Calculations on BaAg$_3$P [#194] with r2SCAN yield a calculated energy gap of 0.00 eV.
With r2SCAN+rVV10, we obtain for Hg$_5$GaP$_2$O [#129] a density of 10.25 g/cm³, a ΔE vs. competing phases of 292 meV per atom, a cohesive energy E$_c$ of 2.04 eV per atom and a density of states at the Fermi level of 0.26 per eV per atom.
With r2SCAN+U, we obtain for LiNiO2 [Cc] a maximum on-site magnetic moment of 0.99 μ_B, a magnetisation μ$_{0M}$ of 0.00 T and an E(lowest non-FM order) − E(FM) of -6.4 meV per magnetic atom.
With HSE06, we obtain for AgCu$_7$Ir$_8$Re$_8$S$_{32}$ [#121] an elastic modulus of 164 GPa, a G-modulus of 63 GPa and a bulk modulus B of 137 GPa.
With HSE06, we obtain for Cr2SiO4 [Fddd] a maximum on-site magnetic moment of 3.01 μ_B, a magnetisation μ$_{0M}$ of 0.00 T and an E(lowest non-FM order) − E(FM) of -136 meV per magnetic atom.
Calculations on BeH$_2$ [#62] with r2SCAN yield a cell volume per atom of 9.7 Å³ per atom. In experiments on BeH2 (Ibam), the volume is 8.09 Å³/atom (diffraction).
With r2SCAN, we obtain for a CrIrO$_5$(1 1 $\bar{1}$) slab [#5] a surface energy per unit area of 0.99 J/m^2.
Calculations on TeO$_3$ [#227] with GW (G0W0 from HSE06) yield a calculated energy gap of 3.50 eV. In experiments on TeO3 (R-3c), the band gap is 3.1 eV (reanalysis of a published diffuse reflectance spectrum).